Crystal & Space group & System & Method & Remark & Result & measured \\
\hline
TiPtGe2 & Pmn21 & (100) surface, 7.4 Å film & PBEsol & - & density of electronic states g(E) within roughly 0.2 eV on either side of the Fermi level 0.703 states/eV per atom & - \\
VTaO4 & Cmmm & (010) surface, 10.1 Å film & PBE & - & mean distance to the closest neighbouring atom 1.972 Å; separation of the film's two opposite outermost atomic planes 9.315 Å; min. internuclear distance 1.924 Å & - \\
yttrium scandium indium nitride YSc2In2N5 & Imm2 & - & r²SCAN+rVV10 & - & cell volume per atom 12.5 Å³ per atom & - \\
YGaAl4N6 & Cm & - & LDA & - & calculated widest DOS gap near the Fermi level E_F 2.754 eV; calculated gap between the highest occupied and lowest unoccupied levels 2.754 eV & - \\
SnPtSSe3 & Pm & neutral Pt-on-Se antisite (site 3 of 6), 24-atom cell, from the pure elements & LDA & doubtful: it includes the strain energy of another functional's geometry & formation energy 1.18 eV & - \\
TiMoS4 & P-6m2 & neutral S interstitial, 24-atom cell & r²SCAN+D3(BJ) & - & density of electronic states g(E) within roughly 0.4 eV on either side of the Fermi level 0.169 states/eV per atom & - \\
lanthanum boride LaB6 & Pm-3m & (110) slab, thickness t = 11.7 Å & r2SCAN & - & E_surf 2.89 J m⁻² & - \\
SnGeSeTe & R3m & (11-20) slab, thickness t = 8.4 Å & LDA & doubtful: it includes the strain energy of another functional's geometry & E_surf 0.46 J m⁻² & - \\
intermetallic WMo2Ni2 & C2/m & (100) slab, thickness t = 7.9 Å & PET-OMat-S (machine-learned potential) & - & E_surf 2.72 J m⁻² & - \\
In4Te2SeS & P3m1 & Sb substituting for S, 1 in 4 & rev-vdW-DF2 & doubtful: it includes the strain energy of another functional's geometry & energy of substitution 1.50 eV & - \\
Al8N2As4SbP & Fmm2 & - & r2SCAN & - & cell volume per atom 19.2 Å³ per atom & - \\
cadmium tin oxide CdSnO3 & C2/m & - & HSE06@PBE & - & calculated widest DOS gap near the Fermi level E_F 2.239 eV; calculated gap between the highest occupied and lowest unoccupied levels 2.239 eV & CdSnO3 (Pnma): band gap = 3.0 eV (powder) \\
sodium lithium antimonide Na3Li3Sb2 & P3m1 & (11-20) slab, thickness t = 10.1 Å & PBE & - & calculated band gap 0.68 eV & - \\
Al4GaAs4Sb & Cm & neutral Va_As defect (site 4 of 4), 30-atom simulation cell, with respect to the elemental phases & PBE & doubtful & formation energy 3.44 eV & - \\
Hf4CN2 & I-4m2 & (100) slab, thickness t = 9.0 Å & PET-OMAD-S (machine-learned potential) & - & E_surf 1.62 J m⁻² & - \\
BiSb3SeTe5 & Cm & neutral Se_Te defect (site 4 of 5), 30-atom simulation cell, with respect to the elemental phases & PBE+D3(BJ) & - & formation energy -0.12 eV & - \\
magnesium cadmium sulfide Mg4CdS5 & I-4m2 & - & PBEsol & - & hole effective mass m_h* harmonically averaged over directions 0.731 m₀; G_VRH 17.94 GPa; E_Hill 48.86 GPa; c11 89.80 GPa; c12 35.72 GPa & - \\
Al5InN6 & P31m & (10-10) surface, 4.8 Å film & LDA & doubtful: it includes the strain energy of another functional's geometry & E_surf 2.44 J m⁻² & - \\
CrB & Cmcm & (001) surface, 8.7 Å film & PBEsol & doubtful & density of electronic states g(E) within roughly 0.2 eV on either side of the Fermi level 0.969 states/eV per atom & - \\
zirconium sulfide ZrS2 & Pnma & - & PBEsol & - & formation energy -1.55 eV atom⁻¹ & ZrS2 (hexagonal, P-3m1): formation enthalpy = -577.4 kJ/mol (298 K) \\
hafnium zirconium oxide HfZrO4 & P21 & - & LAK & doubtful: it includes the strain energy of another functional's geometry & formation energy -3.86 eV atom⁻¹ & - \\
Bi2Te2S & R-3m & 2D slab, 3-layer & HSE06@PBE & - & valence band maximum below the vacuum level 5.15 eV & - \\
tetragonal Ni2BaP4 & - & neutral Va_Ni defect, 28-atom simulation cell, with respect to the elemental phases & PET-OMat-S (machine-learned potential) & - & formation energy 1.60 eV & - \\
Zr2N2O & Pnma & (001) slab, thickness t = 8.4 Å & PBEsol & - & electron affinity (EA) 3.74 eV & - \\